Computed values

Calculations on rhombohedral Ac1 K1 Te2 [R-3m] with r²SCAN+rVV10 yield a volume of 41 Å³ per atom. Calculations on cubic Co1 F3 In1 [Pm-3m] with r²SCAN+U yield a volume of 14 Å³ per atom. With r²SCAN+rVV10, we obtain for triclinic Br10 La6 Ni1 [P-1] a volume of 34 Å³ per atom. Calculations on Th2AgAl3 [P6/mmm] with r²SCAN yield a volume of 23 Å³ per atom. With GGA-PBE, we obtain for monoclinic O4 Tl2 W1 [C2/m] a volume of 22 Å³ per atom. Calculations on WAsOF7 [P1] with r²SCAN+D4 yield a volume of 15 Å³ per atom. With DFT-LDA, we obtain for Y3Mn2Se2 [R-3m] a volume of 20 Å³ per atom. With r²SCAN+rVV10, we obtain for K2AgBr3F [Amm2] a volume of 28 Å³ per atom. Calculations on Cs2NaInBi2 [Ibam] with GGA-PBE yield a volume of 43 Å³ per atom. Calculations on monoclinic Cl2 Nb1 O4 U1 [P21/m] with r²SCAN+rVV10 yield a volume of 17 Å³ per atom. With r²SCAN, we obtain for orthorhombic Fe1 N3 Y2 [Immm] a volume of 13 Å³ per atom. With r²SCAN, we obtain for monoclinic Cs2 Ir1 O4 Rb2 [C2/m] a volume of 23 Å³ per atom. With HSE, we obtain for tetragonal Ag2 Li2 S4 Ti1 [I-42m] a volume of 21 Å³ per atom. With r²SCAN, we obtain for triclinic Li2 O4 Rb2 Si1 [P-1] a volume of 14 Å³ per atom. Calculations on orthorhombic B2 F2 O3 Pb1 [Iba2] with r²SCAN+rVV10 yield a volume of 11 Å³ per atom. With r²SCAN, we obtain for hexagonal Ba1 O9 Si3 Ti1 [P-6c2] a volume of 13 Å³ per atom. When Ba1 O9 Si3 Ti1 (P-6c2) is measured, the volume is 13.31 Å³/atom (diffraction). Calculations on cubic Cl6 Na3 Y1 [Fm-3m] with r²SCAN+rVV10 yield a volume of 28 Å³ per atom. Experimentally, Cl6 Na3 Y1 (P21/c) has a volume of 25.23 Å³/atom (293 K, diffraction). With GGA-PBE, we obtain for RbPbF3 [Pnma] a volume of 22 Å³ per atom. Calculations on orthorhombic Ba2EuCu3O7 with r²SCAN yield a volume of 13 Å³ per atom. Calculations on orthorhombic Ac2 Mn2 O7 [Cmcm] with r²SCAN yield a volume of 12 Å³ per atom. With r²SCAN+rVV10, we obtain for LiReN2 [R-3m] a volume of 9 Å³ per atom. Calculations on KPtO2 [P2/m] with r²SCAN yield a volume of 14 Å³ per atom. Calculations on LiNi3O4 [Pm-3m] with r²SCAN yield a volume of 8 Å³ per atom. Calculations on hexagonal Bi4 Sr1 Y2 Zn2 [P63/mmc] with r²SCAN yield a volume of 31 Å³ per atom.